Calculated properties

At the PBEsol+D3 level, AuAlS<sub>2</sub> (I-42d) shows a direction-averaged hole mass m<sub>h</sub> (harmonic mean) of 0.556 mₑ and a largest normal-mode wavenumber at the simulation cell's Brillouin-zone center of 470.3 cm⁻¹. At the SevenNet-l3i5 (machine-learned potential) level, BaIr2BP (I4mm) shows a G<sub>H</sub> of 49.05 GPa, a polycrystalline Young's modulus (Hill) of 130.0 GPa, a second-order elastic constant C<sub>11</sub> of 253.5 GPa, a second-order elastic constant C<sub>12</sub> of 111.5 GPa, a second-order elastic constant C<sub>13</sub> of 71.71 GPa and a second-order elastic constant C<sub>33</sub> of 152.5 GPa. At the B3PW91 level, aluminium monoxycarbide (R-3m) (external pressure of 12 GPa) shows a theoretical bandgap energy of 2.4 eV. At the MACE-MPA-0 (machine-learned potential) level, BSiGeP (Cc) shows a v<sub>L</sub> (polycrystal) of 6.978 km s⁻¹, a transverse wave speed c<sub>T</sub> in a polycrystalline solid of 3.715 km s⁻¹ and an elastic-constant Debye temperature T<sub>D</sub> of 492.0 K. At the r²SCAN level, Na<sub>2</sub>LiP (P6<sub>3</sub>/mmc) shows a theoretical minimum direct band gap of 1.422 eV. Experiment gives CuAgZnSnS4 (I-4) a band gap of 1.57 eV (film, reflectance). At the WC level, CuAgZnSnS<sub>4</sub> (I-4) shows a theoretical bandgap energy of 0.0 eV. According to rVV10, BSe (Fmm2) has a volume per atom of 17 Å³ per atom. At the HSE12s level, Hf<sub>3</sub>PbC (Cmcm) shows a theoretical bandgap energy of 0.0 eV. At the GGA-PBEsol level, CoCu<sub>8</sub> (I4/mmm) shows a second-order elastic constant C<sub>13</sub> of 151.7 GPa, a second-order elastic constant C<sub>33</sub> of 213.0 GPa, a second-order elastic constant C<sub>44</sub> of 103.3 GPa, a maximum spin magnetic moment on a single atom of 1.077 μ_B, a Poisson's ratio (Voigt–Reuss–Hill average) of 0.337 and a v<sub>L</sub> (polycrystal) of 5.241 km s⁻¹. According to GGA-PBEsol, Zr<sub>3</sub>Ru<sub>2</sub>NiGa<sub>3</sub> (P-62m) has a bulk elastic modulus of 165 GPa. According to GGA-PBEsol, ScAgAl (P-6m2) has a density of 5.429 g/cm³, an average nearest-neighbor distance of 2.736 Å, an a-axis lattice constant of 4.483 Å, a c lattice constant of 3.160 Å and a mean Al-site bond distance (CN = 3) of 2.588 Å. According to GGA-PBEsol, Hg<sub>3</sub>ZnTe<sub>4</sub> (I-42m) has a lowest zone-center optical phonon frequency (negative if imaginary) of 22.83 cm⁻¹.